Simulation summary

CuPt-ordered InGaAs2 (R3m), (11-20) surface, 12.5 Å film | PBEsol+D3 | calculated minimum direct band gap 0.821 eV [experiment: bulk Ga0.5In0.5As (alloy, F-43m): band gap = 0.75 eV]
ordered W0.25Mo0.75N (Cm), Sn_{W} (site 1 of 2), on 1 of 4 sublattice sites | r2SCAN meta-GGA | substitution energy 4.15 eV
BAlN2 (P-4m2), Si_{Al}, 1 in every 8, with -1% equibiaxial strain parallel to (001) in the ordered crystal's frame | MACE-MPA-0 (machine-learned potential) | substitution energy 0.40 eV
LiAgF2(11-20) slab (P6_3/mmc), 7.3 Å thick | GGA-PBEsol | mean nearest-neighbour distance 2.022 angstrom | extent of the slab's atomic coordinates along the surface normal 5.906 angstrom | shortest interatomic distance d_min 1.897 angstrom
NdAlO3 (R-3c) | MACE-MPA-0 (machine-learned potential) | ΔE_f -3.41 eV/atom [experiment: formation enthalpy = -1794.1 kJ/mol, or -3.7189 eV/atom (perovskite, 298 K)]
CdCoSn2O6 (R3) | GGA-PBEsol | ρ 6.982 g/cm³ | mean nearest-neighbour distance 2.062 angstrom | a-axis lattice constant 5.398 angstrom | c-axis lattice parameter 14.27 angstrom | mean separation ⟨d⟩ between cobalt and its 6 closest neighbors 2.130 angstrom | mean separation ⟨d⟩ between cadmium and its 6 closest neighbors 2.326 angstrom
Mg2ZrO4 (I-42d) | GGA-PBEsol | static dielectric constant 11.4
ZnO (F-43m) | PET-OMAD-S+D3(BJ) (machine-learned potential) | polycrystalline shear modulus in the Voigt-Reuss-Hill approximation 36.25 GPa | aggregate Young's modulus Y (VRH) 100.6 GPa | C11 173.4 GPa | C12 136.9 GPa | C44 57.25 GPa | ν_H 0.388 [experiment: ZnO (P63mc): shear modulus = 46 GPa (polycrystal, 298 K), Young's modulus = 122 GPa (single crystal), Poisson's ratio = 0.351 (ceramic, 298 K, 0.5% porosity)]
ordered InSe0.625S0.375 (Cm) | PET-OMAD-S+D3(BJ) (machine-learned potential) (remark: without LO-TO splitting) | highest optical phonon frequency at Γ 298 cm⁻¹
orthorhombic-I HfO2 (Pbca) | GGA-PBE | V/N 11.5 Å3/atom [experiment: volume = 11.04 Å³/atom (diffraction)]
KF(001) slab (Fm-3m), 21.2 Å thick | SCAN | E_vac − E_VBM 6.40 eV [experiment: KF (Fm-3m): ionisation energy = 10.44 eV (photoelectric threshold)]
Sb4Se3Te3, Cl substituting for Te (site 3 of 3) in a sheet, 1 in 6 | r2SCAN meta-GGA | calculated maximum gap around the Fermi energy 0.359 eV | calculated energy gap between occupied and unoccupied states 0.000 eV
Pt2NiCuAl5(11-20) slab (P3m1), 6.1 Å thick | GGA-PBE | near-Fermi-level density of states (DOS, window half-width ≈ 0.2 eV) 0.518 states/eV per atom
Ni3Sn (P6_3/mmc) | DFT-LDA (remark: doubtful) | near-Fermi-level density of states (DOS, window half-width ≈ 0.2 eV) 0.532 states/eV per atom
MoSeTe (P6_3mc), nanosheet, 2-layer | DFT-LDA (remark: doubtful) | electron affinity 3.63 eV
YSc2InN4 (I-4m2), Ca_{Y}, on 1 of 4 sublattice sites | GGA-PBEsol | substitution energy 2.57 eV
Mg2CaCl6, sheet | PBE+D3(BJ) | electron affinity 2.64 eV
PdPt3(111) slab (Pm-3m), 11.4 Å thick | PET-OMat-S (machine-learned potential) | E_surf 1.46 J/m^2
VTi3Si4 (Pmmm) | GGA-PBEsol | near-Fermi-level density of states (DOS, window half-width ≈ 0.4 eV) 0.646 states/eV per atom
2H-WTe2 (P6_3/mmc), Te_{i}^{0}, 24-site supercell, μ_Te at the Te-rich limit | rev-vdW-DF2 | E_form 4.26 eV
InGaAl3As5 (Cm) | GGA-PBEsol | B_0 68 GPa
ZrRe2 (P63/mmc) | GGA-PBE | near-Fermi-level density of states (DOS, window half-width ≈ 0.4 eV) 0.944 states/eV per atom
ordered MoS1.5Te0.5 (P3m1), v_{Te}^{0}, periodic cell with 24 atoms | HSE03 | calculated maximum gap around the Fermi energy 0.485 eV | calculated energy gap between occupied and unoccupied states 0.485 eV
Al4PBi2Sb (I-42m) | GGA-PBEsol | V/N 27.9 Å3/atom
Ta2O5 (Cmmm), (010) surface, 6.5 Å film | GGA-PBEsol | E_vac − E_VBM 5.65 eV
ordered RuGe0.75Si0.25 (R3), Ru_{Si}^{0}, relative to the pure elements, supercell of 32 atoms | SevenNet-l3i5 (machine-learned potential) | E_form 1.86 eV
ordered SnS1.5Se0.5 (C2/m), nanosheet, 1L | r2SCAN+D3(BJ) | calculated bandgap 1.28 eV
O3-NaTiO2(11-20) slab, 9.0 Å thick | GGA-PBE | near-Fermi-level density of states (DOS, window half-width ≈ 0.2 eV) 0.320 states/eV per atom
B2 RuSi(110) slab, 8.2 Å thick | r2SCAN meta-GGA | E_surf 1.74 J/m^2
ordered Cd0.5Mg0.5Te(11-20) slab (P3m1), 11.4 Å thick | DFT-LDA | E_surf 0.38 J/m^2
Zr2NbMoN4 (Pmm2) | GGA-PBEsol | near-Fermi-level density of states (DOS, window half-width ≈ 0.4 eV) 0.382 states/eV per atom
Pt2Pb7Sn (Cm), Sb substituting for Pb (site 5 of 5), 7.14% Sb | GGA-PBE | near-Fermi-level density of states (DOS, window half-width ≈ 0.4 eV) 0.515 states/eV per atom